{"formula": "C3 Ge1 Sn1 V3", "sg": "P3m1", "xc": "PET-OMat-S (machine-learned potential)", "remark": "doubtful: it includes the strain energy of another functional's geometry", "formation enthalpy [eV per atom]": 0.2}
{"formula": "Cu2In3", "sg": "C2/m", "case": "at 2.5 GPa", "xc": "DFT-r2SCAN", "calculated electronic band gap [eV]": 0.0}
{"formula": "zinc-blende GaP", "sg": "F-43m", "xc": "DFT-PBEsol", "cell parameter a [Å]": 5.437, "density [g/cc]": 4.161, "average nearest-neighbor distance ⟨d_NN⟩ [Å]": 2.354, "experiment": "a = 5.45 Å (zincblende, table headed low temperature), density 4.138 g/cm³ (cubic, 300 K)"}
{"formula": "Al1 Ga2 N3", "sg": "P3m1", "case": "+2.4% biaxial (101̄0) strain at constant perpendicular cell length", "xc": "DFT-PBE", "average nearest-neighbor distance ⟨d_NN⟩ [Å]": 1.962, "shortest Ga–X distance (X in the first shell) [Å]": 1.975, "largest Ga–ligand distance in the first coordination shell [Å]": 2.027}
{"formula": "Fe1 Mn1 Ni6", "sg": "P4/mmm", "case": "under biaxial strain of -0.5% in the (001) plane", "xc": "DFT-PBE", "D(E) averaged from about 0.2 eV below to about 0.2 eV above E_F [states/eV per atom]": 0.720, "spin polarisation in the vicinity of the Fermi level [%]": -35.08, "largest on-site spin moment [Bohr magnetons]": 3.167, "strain energy [meV/atom]": 0.471, "avg. in-plane stress (+ = tension) [GPa]": -1.311}
{"formula": "NaCl-type caesium iodide", "xc": "DFT-PBEsol", "atomic volume [Å³ per atom]": 56, "experiment": "CsI (Pm-3m): volume 47.62 Å³/atom (diffraction)"}
{"formula": "MnSe", "sg": "R-3m", "case": "+2% biaxial strain in the (0001) plane", "xc": "DFT-HSE06", "remark": "doubtful: it includes the strain energy of another functional's geometry", "strain energy [meV/atom]": -0.579}
{"formula": "In2 Pb1", "sg": "Fm3̄m", "case": "at the lattice parameters of Mg₂Pb", "xc": "revPBE+D3(BJ)", "average Fermi velocity [10⁵ m/s]": 10.51}
{"formula": "Si4 Ti1 V1", "sg": "Amm2", "case": "under biaxial strain of +2.4% in the (010) plane", "xc": "DFT-PBE", "D(E) averaged from about 0.2 eV below to about 0.2 eV above E_F [states/eV per atom]": 0.513}
{"formula": "Cd1 O3 Zn2", "sg": "Cm", "case": "uniaxially strained by +2.25% along [100], zero transverse strain", "xc": "PET-OMat-S (machine-learned potential)", "strain energy [meV/atom]": 3.374, "uniaxial stress σ (positive in tension) [GPa]": 3.481}
{"formula": "W3MoTe8", "sg": "P-6m2", "case": "+1.5% biaxial strain in the (0001) plane", "xc": "rev-vdW-DF2", "m_h* (harmonic average over directions) [mₑ]": 1.254, "strain energy [meV/atom]": 5.166, "avg. in-plane stress (+ = tension) [GPa]": 2.177}
{"formula": "Mg1 S2 Sn1", "case": "sheet, +4% uniaxial strain along the shortest lattice vector", "xc": "DFT-r2SCAN", "conduction-band effective mass [mₑ]": 0.48}
{"formula": "Bi2 K1 O4 Rb1", "sg": "C2", "xc": "DFT-PBE", "m_h* (harmonic average over directions) [mₑ]": 1.533}
{"formula": "HfSiO₄ (hafnium(IV) silicate)", "sg": "Cmmm", "xc": "GW (G₀W₀@LDA)", "calculated min. direct gap [eV]": 4.039}
{"formula": "ordered Ga₀.₅Al₀.₅N", "sg": "Cm", "xc": "DFT-r2SCAN", "conduction-band effective mass [mₑ]": 0.25}
{"formula": "N3 Nb1 Ti2", "sg": "P3̄m1", "xc": "SevenNet-l3i5 (machine-learned potential)", "modulus of rigidity (Hill average) [GPa]": 116.0, "E_VRH [GPa]": 306.2, "elastic tensor component C11 [GPa]": 423.4, "elastic tensor component C12 [GPa]": 196.6, "elastic tensor component C13 [GPa]": 223.0, "elastic tensor component C33 [GPa]": 415.0}
{"formula": "La1 O6 Sc2 Y1", "sg": "P3m1", "xc": "WC", "m_h* (harmonic average over directions) [mₑ]": 1.208}
{"formula": "ordered InP₀.₅As₀.₅", "sg": "P4̄m2", "case": "under biaxial strain of -0.8% in the (110) plane", "xc": "GFN1-xTB (tight binding)", "atomic volume [Å³ per atom]": 27}
{"formula": "Cd3 Se2 Te4 Zn3", "sg": "P3m1", "case": "under uniaxial strain of +1% in the [11̄00] direction", "xc": "GLLB-SC", "calculated min. direct gap [eV]": 0.641}
{"formula": "CsF (caesium fluoride)", "sg": "P6₃/mmc", "xc": "DFT-PBEsol", "density [g/cc]": 3.966, "average nearest-neighbor distance ⟨d_NN⟩ [Å]": 2.871, "cell parameter a [Å]": 4.973, "lattice parameter c [Å]": 5.938, "minimum Cs–neighbor distance d_min [Å]": 2.871, "experiment": "CsF (Fm-3m): density 4.64 g/cm³ (single crystal)"}
{"formula": "Ba1 H1 Sc1 Si1", "sg": "P3m1", "case": "at the lattice parameters of BaAlSiH", "xc": "MS2", "calculated electronic band gap [eV]": 1.1}
{"formula": "Ag2 Au1 Co1", "sg": "Pmm2", "case": "FM spin arrangement", "xc": "DFT-PBEsol", "cell parameter a [Å]": 2.731, "cell length b [Å]": 4.660, "lattice parameter c [Å]": 4.816, "density [g/cc]": 12.78, "average nearest-neighbor distance ⟨d_NN⟩ [Å]": 2.723}
{"formula": "La2 Ni1 Sb4 Zn1", "sg": "P4̄m2", "case": "P = 2 GPa", "xc": "DFT-PBE", "atomic volume [Å³ per atom]": 25}
{"formula": "C2 Ge2 Hf1 Si3", "sg": "P3m1", "xc": "DFT-PBE", "cell parameter a [Å]": 3.134, "lattice parameter c [Å]": 14.15, "density [g/cc]": 5.961, "average nearest-neighbor distance ⟨d_NN⟩ [Å]": 2.149, "shortest Ge–X distance (X in the first shell) [Å]": 2.429, "largest Ge–ligand distance in the first coordination shell [Å]": 2.707}
{"formula": "Cd1 Ga1 Mg1", "sg": "I4̄m2", "xc": "PET-MAD-S 1.6 (machine-learned potential)", "formation enthalpy [eV per atom]": 0.1}
{"formula": "alpha-Si3N4", "sg": "P31c", "case": "-1% biaxial strain in the (11-20) plane", "xc": "DFT-PBEsol", "out-of-plane strain normal to (112̄0) [%]": 0.696}
{"formula": "Cu1 In1", "sg": "P3m1", "xc": "MACE-MPA-0 (machine-learned potential)", "atomic volume [Å³ per atom]": 19}
{"formula": "CuPt-type In₀.₅Al₀.₅P", "case": "P = 0.5 GPa", "xc": "PBE+D3(BJ)", "calculated min. direct gap [eV]": 1.665, "experiment": "In0.5Al0.5P (zincblende random alloy, F-43m): smallest direct gap 2.6 eV (film, low-temperature optical absorption)"}
{"formula": "Hf1 Mo1 N2", "sg": "P3̄m1", "xc": "DFT-r2SCAN", "remark": "doubtful", "D(E) averaged from about 0.2 eV below to about 0.2 eV above E_F [states/eV per atom]": 0.238}
{"formula": "Al1 Ga3 In2 N6", "sg": "P31m", "case": "under uniaxial strain of +3% in the [11̄00] direction", "xc": "DFT-r2SCAN", "conduction-band effective mass [mₑ]": 0.15}
{"formula": "C2 Si1 Zr1", "sg": "P6₃mc", "case": "under uniaxial strain of -0.75% in the [0001] direction", "xc": "DFT-r2SCAN", "lowest ω_opt(Γ) (< 0 if imaginary) [cm-1]": 22.80, "average high-frequency dielectric constant": 12.12, "mean long-wavelength refractive index": 3.481}
{"formula": "Ruddlesden-Popper Sr2TiO4", "sg": "I4/mmm", "xc": "DFT-PBE", "m_h* (harmonic average over directions) [mₑ]": 1.498}